Simulation summary

## VF3 [Imma]
r²SCAN+U+rVV10 results
volumetric mass density: 3.46 g cm⁻³
ΔE vs. competing phases: 17 meV per atom
measured: VF3 (R-3c): density = 3.363 g/cm³ (292 K)

## tetragonal ordered PrZr0.5Ti0.5As [P-4m2]
r2SCAN results
remark: 4f moments left out
magnetic moment per atom: 0.0 Bohr magnetons per atom

## hexagonal KBeSb [P-6m2]
r2SCAN results
V/N: 28 Å3/atom

## orthorhombic lithium zinc vanadate (LiZnVO4) [Imma]
r2SCAN results
volumetric mass density: 4.42 g cm⁻³
ΔE vs. competing phases: 20 meV per atom
energy of cohesion: 5.03 eV per atom
measured: LiZnVO4 (spinel, Fd-3m): density = 4.34 g/cm³ (high-pressure spinel form, X-ray density)

## orthorhombic Sr6PtHg3 [Immm]
r2SCAN results
magnetic moment per atom: 0.0 Bohr magnetons per atom

## vacancy-ordered double perovskite caesium hexachloroplumbate(IV)
PBE results
V/N: 36 Å3/atom
measured: volume = 31.57 Å³/atom (diffraction)

## MgAs2O6 [P-31m]
r2SCAN results
V/N: 10 Å3/atom

## orthorhombic NpSeS [Cmcm]
r2SCAN results
V/N: 24 Å3/atom